DFT results

compound; space group; case; functional; remark; result; experiment
Al3PAs2; Cmc2_1; -; PBEsol; -; calculated band gap 1.7 eV; -
Pb2HfTiO6 (lead hafnium titanium oxide); Pmm2; +1% biaxial strain in the (001) plane; PET-MAD-S 1.6 (machine-learned potential); -; "energy relative to the unstrained cell 1.922 meV/atom; mean in-plane stress, positive in tension 2.294 GPa"; -
GaTe (gallium telluride); -; 2D form, +2% uniaxial strain in its plane, at right angles to a shortest lattice vector; PBEsol+D3(BJ); without LO-TO splitting; top optical phonon 300 cm⁻¹; -
PbF2; Fm-3m; +1.5% biaxial strain in the (111) plane; HSE06@PBE; -; calculated smallest direct gap 5.845 eV; unstrained PbF2 (cubic, Fm-3m): band gap = 5.0 eV
SrAl2PbO6 (strontium aluminum lead oxide); P4/mmm; -; PBEsol; -; "density 6.882 g/cm³; mean distance to the nearest neighbour 2.036 Å; lattice constant a 3.781 Å; lattice constant c 7.505 Å; mean distance from the Pb site to its 12 nearest neighbours 2.639 Å"; -
In2GaYN4 (indium gallium yttrium nitride); Pm; -1% uniaxial strain along [001]; LDA; -; mean electron mass 0.12 electron masses; -
Nb2S5 (niobium sulfide); I4/mmm; -; PBEsol; -; density of states within about 0.2 eV of the Fermi level 0.444 states/eV per atom; -
TaNbN2 (tantalum niobium nitride); P-6m2; P-6m2 order with 62% unlike pairs; r2SCAN; doubtful: it includes the strain energy of another functional's geometry; energy of formation -1.4 eV per atom; -
Be-Mn-Co-Zn compound Be3MnCoZn3; P-4m2; -; LDA; -; volume 10 Å³ per atom; -
fluorite CdF2; Fm-3m; -; RPBE; -; "lowest optical phonon at the zone centre (negative if imaginary) 175.5 cm⁻¹; mean electronic relative permittivity 2.771; long-wavelength refractive index (mean over directions) 1.665; birefringence (extraordinary less ordinary index) 0.000"; electronic permittivity = 2.4 (fluorite), refractive index = 1.53 (at 5500 nm)
Pb3HfZr2O9 (lead hafnium zirconium oxide); Cmmm; -; PBEsol; doubtful; hole mass (harmonic mean over directions) 0.503 m_e; -
Cd3SSe2; Cm; -1.5% uniaxial strain along [001], other dimensions held; PBEsol; -; mean electron mass 0.07 electron masses; -
Ge2Si; Fm-3m; -; PBEsol; -; volume 19 Å³ per atom; -
Ti8C5 (titanium carbide); R-3m; -0.75% uniaxial strain along [0001]; PBE; -; calculated band gap 0.0 eV; -
Ru2Cl5Br; Amm2; +3% biaxial strain in the (001) plane; rev-vdW-DF2; doubtful; energy relative to the unstrained cell 9.114 meV/atom; -
Sc2PBr; P4/mmm; at 4 GPa; PBEsol; -; "density of states within about 0.2 eV of the Fermi level 1.129 states/eV per atom; mean Fermi velocity 2.833 10⁵ m/s"; -
Ruddlesden-Popper Sr2SnO4; I4/mmm; -; PBE; -; calculated smallest direct gap 3.024 eV; Sr2SnO4 (Cmce): optical gap = 4.6 eV (roughly, at an unstated temperature, by optical absorption)
NaFeTlO3 (sodium iron thallium oxide); Fddd; -; PBE+U; -; largest spin moment on one atom 4.220 μB; -
Ba-Au compound BaAu5; P6/mmm; -; PBEsol; -; "lattice constant a 5.712 Å; lattice constant c 4.532 Å; density 14.55 g/cm³; mean distance to the nearest neighbour 2.885 Å"; a = 5.69, c = 4.54 Å (CaZn5 type)
In5Ga3P3Sb5; Pm; +2.4% biaxial strain in the (100) plane; PET-OMAD-S (machine-learned potential); -; "energy relative to the unstrained cell 7.940 meV/atom; mean in-plane stress, positive in tension 1.816 GPa"; -
CoNiSiS4; Cm; -; PBEsol; -; energy of formation -0.5 eV per atom; -
HfZrN2 (hafnium zirconium nitride); P-6m2; +1% uniaxial strain along [1-100]; PET-OMAD-S (machine-learned potential); -; volume 12 Å³ per atom; -
Zn2In2S5 (zinc indium sulfide); -; 2D form; PBE; -; "lattice constant a 3.904 Å; mean distance to the nearest neighbour 2.413 Å; height between the outermost atoms 12.72 Å; shortest distance from In to its first shell of neighbours 2.489 Å; longest distance from In to its first shell of neighbours 2.728 Å"; -
TaNb3P4 (tantalum niobium phosphide); R-3m; -; PBEsol; -; bulk modulus 187 GPa; -